Computed values

Ni2 Pt1 Ru3 W2 (Fmmm) was studied in PET-OMat-S (machine-learned potential), where its atomic volume equals 13.8 Å^3/atom.
Be2 P3 Pb2 Sb1 (C2) was studied in GGA-PBEsol (remark: without LO-TO splitting), where its ω_max(Γ) equals 585 cm^-1.
Within RPA@r2SCAN, H2 Li1 N1 (P-421m) is found to have a formation enthalpy of -0.48 eV/atom. Measurements on H2 Li1 N1 (I-4) find a formation enthalpy of -179.5 kJ/mol (powder, 298.15 K, National Bureau of Standards selected thermochemical value).
Li1 N1 O1 Zr1 (P-6m2) was studied in MACE-MPA-0 (machine-learned potential) (remark: without LO-TO splitting), where its ω_max(Γ) equals 539 cm^-1.
Within r²SCAN, Cd3 Hg1 S2 Se2 (R3m) is found to have a lowest zone-center optical phonon frequency (negative if imaginary) of 20.86 cm^-1.
Within HSE, Ca2Pd3In (R-3m) is found to have an incompressibility of 80 GPa.
Within PET-OMAD-S (machine-learned potential), N6 Nb1 Ta3 V2 (P-6) is found to have an incompressibility of 288 GPa.
Ag1 Al1 Mg2 O4 (I-42m) was studied in GGA-PBEsol, where its directionally averaged hole effective mass (harmonic mean) equals 1.913 m0, its G_VRH equals 39.89 GPa, its modulus of elasticity (Hill average) equals 108.1 GPa, its second-order elastic constant C11 equals 165.5 GPa and its second-order elastic constant C12 equals 111.5 GPa.
Within GGA-PBEsol, B1 N3 Zr4 (Pm-3m) is found to have a lowest zone-center optical phonon frequency (negative if imaginary) of 204.8 cm^-1.
Al4 As1 Ga1 N4 (Imm2) was studied in GGA-PBEsol, where its density of electronic states g(E) within roughly 0.2 eV on either side of the Fermi level equals 0.129 states/eV per atom, its G_VRH equals 59.95 GPa, its modulus of elasticity (Hill average) equals 159.5 GPa, its Poisson's ratio (Voigt–Reuss–Hill average) equals 0.330, its Vickers hardness (empirical model) equals 9.052 GPa and its vL (polycrystal) equals 7.598 km/s.
Within HSE, Ti2 Zn1 Zr3 (P4/mmm) is found to have a formation enthalpy of -0.02 eV/atom.
Within GGA-PBEsol, TaWMoN3 (R3) is found to have a density of electronic states g(E) within roughly 0.2 eV on either side of the Fermi level of 0.477 states/eV per atom, a G_VRH of 202.6 GPa, a modulus of elasticity (Hill average) of 516.2 GPa, a second-order elastic constant C11 of 656.5 GPa, a second-order elastic constant C12 of 199.6 GPa and a second-order elastic constant C13 of 237.2 GPa.
NiPt2Pd (P4/mmm) was studied in r2SCAN-L, where its atomic volume equals 14.4 Å^3/atom.
Within HSE, Ag2 Hg1 Se4 Si1 (Pmn21) is found to have a calculated VBM–CBM gap of 1.06 eV.
BaSr3Ca2S6 (Cm) was studied in r²SCAN, where its directionally averaged hole effective mass (harmonic mean) equals 0.567 m0, its highest zone-center phonon frequency of the computed cell equals 289.1 cm^-1 and its Ba2CaS3–Sr2CaS3 mixing energy (P-3m1 endmembers as reference) equals 8.021 meV per atom.
In1 Rh1 Sn1 (Ima2) was studied in HSE, where its density of electronic states g(E) within roughly 0.4 eV on either side of the Fermi level equals 0.376 states/eV per atom, its highest zone-center phonon frequency of the computed cell equals 228.1 cm^-1 and its RhSn2–RhIn2 mixing energy (I4/mcm endmembers as reference) equals 5.873 meV per atom.
Ru1 V3 (Immm) was studied in PET-MAD-S 1.6 (machine-learned potential), where its atomic volume equals 13.3 Å^3/atom.
Ga2 S2 Se1 (Imm2) was studied in GGA-PBEsol, where its Debye temperature derived from elastic moduli equals 271.7 K.
bismuth orthoniobate (BiNbO4) (Cmc21) (+0.75% strain applied along the [010] axis) was studied in r²SCAN, where its a equals 3.911 Å, its unit-cell edge length b equals 15.21 Å, its c equals 5.642 Å, its mass density equals 7.239 g/cm^3, its mean nearest-neighbour (NN) spacing equals 2.016 Å and its shortest bond length from Bi to its first coordination sphere equals 2.262 Å. Measurements on unstrained BiNbO4 (phase not stated) find a density of 7.297 g/cm³ (from XRD lattice parameters).
Within mBEEF, In1 La1 Y1 Zn1 (F-43m) is found to have an atomic volume of 27.0 Å^3/atom.
Ag1 Cu1 Li1 (P3m1) was studied in HSEsol+SOC, where its density of electronic states g(E) within roughly 0.2 eV on either side of the Fermi level equals 0.232 states/eV per atom and its average Fermi velocity equals 12.37 10⁵ m/s.
Ag1 Al2 Li1 S4 (I-4) was studied in mBJ, where its calculated VBM–CBM gap equals 3.75 eV.
Within PET-OMat-S (machine-learned potential), platinum (Pt) (P63/mmc) is found to have an atomic volume of 15.7 Å^3/atom. In the lab, Pt (Fm-3m) shows a volume of 15.08 Å³/atom (diffraction).
Within HSE, Ca1 Cu2 Sc1 Si2 (P-3m1) is found to have a lowest zone-center optical phonon frequency (negative if imaginary) of 75.03 cm^-1.
In3Al2P3As2 (R3m) was studied in HISS, where its atomic volume equals 24.2 Å^3/atom.
K2 O3 Pd1 (C2/m) was studied in GGA-PBEsol, where its electron effective mass equals 2.22 m0.
Within HISS, Ag1 Cl6 Cs2 Ir1 (P-3m1) is found to have a calculated smallest valence-to-conduction band gap at the same k-point of 4.278 eV.
Within PBEsol+DMFT, MgCoGa (I4mm) (on the lattice of MgRuGa) is found to have a calculated VBM–CBM gap of 0.00 eV.
Cd1 Mg1 Te6 Zn4 (Pmm2) was studied in HSE, where its calculated VBM–CBM gap equals 2.11 eV.
Br1 Cl1 H2 K4 (P2/m) (-3% equibiaxial strain in (001)) was studied in HSE, where its maximum first-shell K–neighbour separation r_max equals 3.192 Å and its εzz (z normal to the (001) plane) equals 2.052 %.
Within r2SCAN+rVV10, InGaBP3 (Cm) is found to have a directionally averaged hole effective mass (harmonic mean) of 0.237 m0.
Ge1 Si1 Ti2 (P2/m) was studied in r²SCAN, where its calculated VBM–CBM gap equals 0.00 eV.